With r2SCAN, we obtain for Fe3GaO6 in Pna21 a density of 5.27 g/cm³, an energy above competing phases of 27 meV/atom and a cohesive energy of 5.15 eV/atom.

Calculations on SrBiO2I in Cmcm with DD-r2SCANH with spin-orbit coupling yield a theoretical band gap of 4.46 eV.

With r2SCAN, we obtain for ordered CoI0.5Br1.5 in P222_1 a net magnetic moment of 0.00 μB/atom.

Calculations on Eu3ZnN in Pm-3m with r2SCAN yield a bulk modulus of 48 GPa.

With HSE06, we obtain for LiSrF3 in R-3c a net magnetic moment of 0.00 μB/atom.

Calculations on MnFe4Al8 in I4/mmm with r2SCAN yield a formation energy of -0.21 eV/atom.

Calculations on spinel LiTi2O4 in Fd-3m with r2SCAN (remark: the magnetic order is undecided) yield a net magnetic moment of 0.09 μB/atom.

Calculations on Sr2VWO6 in I4/m with r2SCAN+rVV10 yield a density of 6.91 g/cm³, an energy above competing phases of -36 meV/atom, a cohesive energy of 6.42 eV/atom and a states at Fermi level of 0.09 per eV per atom.

Calculations on BaMnZnAs2 in P4/nmm with r2SCAN+rVV10 yield a largest atomic moment of 3.89 μB, a magnetisation of 0.00 T and a lead of parallel spins over the best other order of -459 meV per magnetic atom.

Calculations on Ni2AlO4 in Fd-3m with r2SCAN yield a formation energy of -1.86 eV/atom.

Calculations on RbCuHgF6 in Imma with r2SCAN yield a largest atomic moment of 1.16 μB, a magnetisation of 0.00 T and a lead of parallel spins over the best other order of -95 meV per magnetic atom.

Calculations on Tl2CdSe4 in I-4 with r2SCAN+rVV10 yield a density of 6.78 g/cm³, an energy above competing phases of 42 meV/atom and a cohesive energy of 2.78 eV/atom.

Calculations on SrLaNiO4 in I4mm with r2SCAN+rVV10 yield a volume of 12.8 Å³/atom.

With r2SCAN, we obtain for V3Re3FeSi in R3m a bulk modulus of 256 GPa.

With PBE, we obtain for La2CuNSe2 in Ibam a formation energy of -1.40 eV/atom.

With PBE, we obtain for CsCuCl3 in Pbcn a net magnetic moment of 0.00 μB/atom.

Calculations on YNi2Ge2 in I4/mmm (nonmagnetic calculation) with PBE yield a shear modulus of 49 GPa and a Young's modulus of 129 GPa.

Calculations on CaLu2HfO6 in P2_1 with r2SCANh yield a volume of 12.4 Å³/atom.

With r2SCAN, we obtain for ordered K0.5Na0.5Rh2As2 in P4/mmm a theoretical band gap of 0.00 eV.

Calculations on TlF in Fm-3m with r2SCAN+rVV10 yield a formation energy of -1.82 eV/atom. In experiments on it, the formation enthalpy is -326 kJ/mol, or -1.69 eV/atom (NaCl type).

Calculations on BAsO3 in Pbcm with r2SCAN+rVV10 yield a net magnetic moment of 0.00 μB/atom.

With PBE, we obtain for LaPtSn in P6_3/mmc a density of 10.01 g/cm³, an energy above competing phases of 91 meV/atom, a cohesive energy of 5.29 eV/atom and a states at Fermi level of 0.63 per eV per atom.

Calculations on Be3As2 in I4_1/acd with r2SCAN yield a net magnetic moment of 0.00 μB/atom.

With PBE, we obtain for ErPdGa2 in Cmcm (remark: 4f moments left out) a net magnetic moment of 0.00 μB/atom.

Calculations on BaFeO2F in P4/mmm with PBE yield a largest atomic moment of 3.05 μB, a magnetisation of 0.00 T, a size of the spin polarisation at Fermi level of 0.0 % and a lead of parallel spins over the best other order of -53 meV per magnetic atom. In the lab, BaFeO2F (6H hexagonal perovskite, P63/mmc) shows an ordered moment of 3.65 μB (for Fe, 300 K, neutron powder diffraction).

Calculations on GdB2 in P6/mmm with PBE yield a density of 7.99 g/cm³, a cohesive energy of 5.87 eV/atom and a states at Fermi level of 0.45 per eV per atom. Experiment gives it a density of 7.92 g/cm³ (hexagonal, theoretical density).

Calculations on LiAg3O2 in Ibam with r2SCAN+rVV10 yield a volume of 13.7 Å³/atom. In the lab, it shows a volume of 14.10 Å³/atom (diffraction).

Calculations on FeAu3 in P4/mmm with r2SCAN yield a density of 16.19 g/cm³, an energy above competing phases of 122 meV/atom, a cohesive energy of 3.61 eV/atom and a states at Fermi level of 0.60 per eV per atom.

Calculations on BaHF3 in P2_1/m with r2SCAN+rVV10 yield a formation energy of -3.28 eV/atom.

With PBEsol with Hubbard-I f levels, we obtain for Eu2PdTl in P4/mmm a theoretical gap in the Hubbard-I limit, where it is zero or a 4f level sets it of 0.0 eV.

With r2SCAN+U, we obtain for CoFe4Al3O12 in R3 a bulk modulus of 226 GPa.

Calculations on FeAl3O6 in R3 with PBEsol yield a volume of 8.9 Å³/atom.